Computed values

| Compound | Space group | Theory | Volume [Å³/atom] | experiment |
|---|---|---|---|---|
| Heusler Pd2HfGa | - | r2SCAN-L | 16 | - |
| Tl2Ba2CaCu2O8 | I4/mmm | DFT (PBE) | 15 | volume 14.52 Å³/atom (diffraction) |
| Os2Si3 | Pbcn | r2SCANh | 14 | volume 13.74 Å³/atom (diffraction) |
| KEuPSe4 | P21/m | BLYP | 33 | volume 29.30 Å³/atom (173 K, diffraction) |